Simulation summary

Within GGA-PBE, ordered Ga₀.₇₅Al₀.₂₅N (space group No. 156) is found to have an elastic constant C33 of 361.8 GPa, an elastic constant C44 of 93.12 GPa, a Poisson's ratio (Hill average) of 0.246, a Vickers hardness (empirical estimate) of 16.35 GPa, a longitudinal speed of sound in a polycrystal of 7.800 km/s and a transverse speed of sound in a polycrystal of 4.527 km/s. Be₃CdO₄ (space group No. 121) was studied in r²SCAN+rVV10, where its elastic constant C33 equals 212.9 GPa, its elastic constant C44 equals 107.9 GPa, its Poisson's ratio (Hill average) equals 0.304, its longitudinal speed of sound in a polycrystal equals 7.799 km/s, its transverse speed of sound in a polycrystal equals 4.138 km/s and its elastic Debye temperature equals 670.3 K. Within r²SCAN, Ga₂N₃Y (space group No. 164) is found to have an elastic constant C33 of 420.8 GPa, an elastic constant C44 of 87.92 GPa, a Poisson's ratio (Hill average) of 0.313, a longitudinal speed of sound in a polycrystal of 6.823 km/s, a transverse speed of sound in a polycrystal of 3.563 km/s and an elastic Debye temperature of 531.8 K. InN₄Sc₂Y (space group No. 166) was studied in GGA-PBEsol, where its elastic constant C33 equals 368.8 GPa, its elastic constant C44 equals 105.4 GPa, its Poisson's ratio (Hill average) equals 0.241, its longitudinal speed of sound in a polycrystal equals 7.718 km/s, its transverse speed of sound in a polycrystal equals 4.510 km/s and its elastic Debye temperature equals 645.1 K. ordered GaP₀.₅As₀.₅ (space group No. 156) was studied in GGA-PBE, where its elastic constant C33 equals 154.7 GPa, its elastic constant C44 equals 36.68 GPa, its Poisson's ratio (Hill average) equals 0.231, its Vickers hardness (empirical estimate) equals 6.770 GPa, its longitudinal speed of sound in a polycrystal equals 5.287 km/s and its transverse speed of sound in a polycrystal equals 3.129 km/s. Within GGA-PBEsol, LiPPb (space group No. 131) is found to have an elastic constant C33 of 49.22 GPa and an elastic constant C44 of 4.32 GPa. Within GGA-PBE, tungsten(IV) oxide (space group No. 136) (at the lattice parameters of SnO₂) is found to have an elastic constant C33 of 162.2 GPa, an elastic constant C44 of 89.99 GPa, a Poisson's ratio (Hill average) of 0.334, a longitudinal speed of sound in a polycrystal of 5.138 km/s, a transverse speed of sound in a polycrystal of 2.563 km/s and an elastic Debye temperature of 368.2 K. alpha-aluminum trifluoride (space group No. 167) was studied in optB88-vdW, where its elastic constant C33 equals 182.6 GPa, its elastic constant C44 equals 88.54 GPa, its Poisson's ratio (Hill average) equals 0.000, its longitudinal speed of sound in a polycrystal equals 6.391 km/s, its transverse speed of sound in a polycrystal equals 4.519 km/s and its elastic Debye temperature equals 661.9 K. Within GGA-PBEsol, MgZnHf2O6 (space group R3) is found to have an elastic constant C33 of 225.5 GPa, an elastic constant C44 of 49.45 GPa, a Poisson's ratio (Hill average) of 0.331, a longitudinal speed of sound in a polycrystal of 5.558 km/s, a transverse speed of sound in a polycrystal of 2.795 km/s and an elastic Debye temperature of 414.2 K. As measured, MoB2 (phase not stated) has a Debye temperature of 534 K (calorimetric, low temperature, acoustic modes only convention, low-temperature heat capacity). MoB2 (space group P63/mmc) was studied in GGA-PBEsol, where its elastic constant C33 equals 707.6 GPa, its elastic constant C44 equals 233.7 GPa, its Poisson's ratio (Hill average) equals 0.205, its longitudinal speed of sound in a polycrystal equals 9.310 km/s, its transverse speed of sound in a polycrystal equals 5.674 km/s and its elastic Debye temperature equals 896.7 K. KMgSb (space group No. 129) (at the lattice parameters of KMgBi) was studied in RPBE, where its elastic constant C33 equals 15.25 GPa, its elastic constant C44 equals 10.14 GPa, its Poisson's ratio (Hill average) equals 0.168, its longitudinal speed of sound in a polycrystal equals 3.148 km/s, its transverse speed of sound in a polycrystal equals 1.988 km/s and its elastic Debye temperature equals 196.4 K. Within r²SCAN, Al3P2Sb (space group P3m1) is found to have an elastic constant C33 of 155.2 GPa, an elastic constant C44 of 37.41 GPa, a Poisson's ratio (Hill average) of 0.258, a Vickers hardness (empirical estimate) of 6.555 GPa, a longitudinal speed of sound in a polycrystal of 6.501 km/s and a transverse speed of sound in a polycrystal of 3.712 km/s. Within GFN1-xTB (tight binding), NbS₈W₃ (space group No. 187) is found to have an elastic constant C33 of 85.67 GPa and an elastic constant C44 of 6.46 GPa. Na5Cl4Br (space group I4/mmm) was studied in GGA-PBEsol, where its elastic constant C33 equals 52.46 GPa and its elastic constant C44 equals 11.33 GPa. As₂HgO₆ (space group No. 162) was studied in GGA-PBEsol, where its elastic constant C33 equals 153.9 GPa, its elastic constant C44 equals 17.39 GPa, its Poisson's ratio (Hill average) equals 0.362, its longitudinal speed of sound in a polycrystal equals 5.241 km/s, its transverse speed of sound in a polycrystal equals 2.436 km/s and its elastic Debye temperature equals 360.7 K. Within GGA-PBEsol, Hg₂S₃SeZn₂ (space group No. 156) is found to have an elastic constant C33 of 119.3 GPa, an elastic constant C44 of 18.60 GPa, a Poisson's ratio (Hill average) of 0.349, a longitudinal speed of sound in a polycrystal of 3.811 km/s, a transverse speed of sound in a polycrystal of 1.836 km/s and an elastic Debye temperature of 216.1 K. YGaN2 (space group P3m1) was studied in LDA, where its elastic constant C33 equals 187.0 GPa, its elastic constant C44 equals 31.57 GPa, its Poisson's ratio (Hill average) equals 0.370, its longitudinal speed of sound in a polycrystal equals 5.922 km/s, its transverse speed of sound in a polycrystal equals 2.686 km/s and its elastic Debye temperature equals 371.4 K. Within LDA, 2H-tungsten(IV) sulfide (space group No. 194) is found to have an elastic constant C33 of 76.96 GPa, an elastic constant C44 of 28.29 GPa and a Poisson's ratio (Hill average) of 0.196. ordered Si₀.₅Ge₀.₅ (space group No. 156) was studied in r²SCAN, where its elastic constant C33 equals 204.9 GPa, its elastic constant C44 equals 50.16 GPa, its Poisson's ratio (Hill average) equals 0.202, its Vickers hardness (empirical estimate) equals 9.547 GPa, its longitudinal speed of sound in a polycrystal equals 6.568 km/s and its transverse speed of sound in a polycrystal equals 4.013 km/s. C₅PbSi₄ (space group No. 119) was studied in GGA-PBEsol, where its elastic constant C33 equals 318.2 GPa, its elastic constant C44 equals 166.9 GPa, its Poisson's ratio (Hill average) equals 0.205, its longitudinal speed of sound in a polycrystal equals 8.385 km/s, its transverse speed of sound in a polycrystal equals 5.106 km/s and its elastic Debye temperature equals 741.1 K. Within GGA-PBEsol, Ba3In2O5Cl2 (space group I4/mmm) is found to have an elastic constant C33 of 88.59 GPa, an elastic constant C44 of 26.20 GPa, a Poisson's ratio (Hill average) of 0.301, a longitudinal speed of sound in a polycrystal of 4.465 km/s, a transverse speed of sound in a polycrystal of 2.384 km/s and an elastic Debye temperature of 299.7 K. Experiment gives ZrN (B1, Fm-3m) a Debye temperature of 515 K (calorimetric, computed per mole of metal atoms, not per mole of all atoms, low-temperature specific heat). Experiment gives ZrN (Fm-3m) a Poisson's ratio of 0.26. Within GGA-PBE, zirconium(III) nitride (space group No. 194) is found to have an elastic constant C33 of 513.0 GPa, an elastic constant C44 of 106.0 GPa, a Poisson's ratio (Hill average) of 0.256, a longitudinal speed of sound in a polycrystal of 7.785 km/s, a transverse speed of sound in a polycrystal of 4.459 km/s and an elastic Debye temperature of 642.0 K. CaCl₆PbSn (space group No. 149) was studied in GGA-PBEsol, where its elastic constant C33 equals 32.91 GPa, its elastic constant C44 equals 15.95 GPa, its Poisson's ratio (Hill average) equals 0.360, its longitudinal speed of sound in a polycrystal equals 3.478 km/s, its transverse speed of sound in a polycrystal equals 1.626 km/s and its elastic Debye temperature equals 176.9 K. NbSSe (space group No. 164) (at the lattice parameters of MoSSe) was studied in PBE+D3(BJ), where its elastic constant C33 equals 47.33 GPa, its elastic constant C44 equals 8.29 GPa and its Poisson's ratio (Hill average) equals 0.287. AsB₂P (space group No. 115) was studied in PBEsol+D3(BJ), where its elastic constant C33 equals 318.3 GPa, its elastic constant C44 equals 171.5 GPa, its Poisson's ratio (Hill average) equals 0.149, its Vickers hardness (empirical estimate) equals 22.36 GPa, its longitudinal speed of sound in a polycrystal equals 9.130 km/s and its transverse speed of sound in a polycrystal equals 5.862 km/s. Within LDA, MgO₃Zn₂ (space group No. 156) is found to have an elastic constant C33 of 242.1 GPa and an elastic constant C44 of 37.04 GPa. hexagonal Na3Sb (space group P63/mmc) was studied in GGA-PBEsol, where its elastic constant C33 equals 48.17 GPa, its elastic constant C44 equals 8.59 GPa, its Poisson's ratio (Hill average) equals 0.243, its longitudinal speed of sound in a polycrystal equals 3.700 km/s, its transverse speed of sound in a polycrystal equals 2.157 km/s and its elastic Debye temperature equals 231.9 K. Within r²SCAN+rVV10, W3MoSe8 (space group P-6m2) is found to have an elastic constant C33 of 47.52 GPa and an elastic constant C44 of 15.92 GPa. In the lab, unstrained CdS (P63mc) shows a Poisson's ratio of 0.364 (isotropic average of measured elastic constants) and a transverse speed of sound of 1.76 km/s. In the lab, unstrained CdS (hexagonal (6mm), P63mc) shows a C44 of 14.89 GPa (single crystal). In the lab, unstrained CdS (hexagonal, P63mc) shows a C33 of 93.61 GPa (single crystal, 298 K). In the lab, unstrained CdS (wurtzite, P63mc) shows a longitudinal speed of sound of 4.24 km/s and a Debye temperature of 219 K (0 K). cadmium(II) sulfide (space group No. 186) (at the lattice parameters of CdSe) was studied in GGA-PBE, where its elastic constant C33 equals 56.38 GPa, its elastic constant C44 equals 16.18 GPa, its Poisson's ratio (Hill average) equals 0.229, its longitudinal speed of sound in a polycrystal equals 3.571 km/s, its transverse speed of sound in a polycrystal equals 2.116 km/s and its elastic Debye temperature equals 224.9 K. Within TPSS, wurtzite aluminium antimonide (space group No. 186) is found to have an elastic constant C33 of 108.6 GPa and an elastic constant C44 of 23.68 GPa. Within GGA-PBEsol, ordered W₀.₂₅Mo₀.₇₅N (space group No. 164) is found to have an elastic constant C33 of 814.1 GPa, an elastic constant C44 of 233.5 GPa, a Poisson's ratio (Hill average) of 0.253, a longitudinal speed of sound in a polycrystal of 7.929 km/s, a transverse speed of sound in a polycrystal of 4.557 km/s and an elastic Debye temperature of 702.5 K. As measured, Se (P3121) has a C33 of 76.1 GPa (trigonal, single crystal, 298 K), a C44 of 18.3 GPa (single crystal) and a Poisson's ratio of 0.27 (from measured elastic constants, ultrasonic). trigonal elemental selenium was studied in MS2, where its elastic constant C33 equals 74.13 GPa, its elastic constant C44 equals 12.94 GPa and its Poisson's ratio (Hill average) equals 0.249.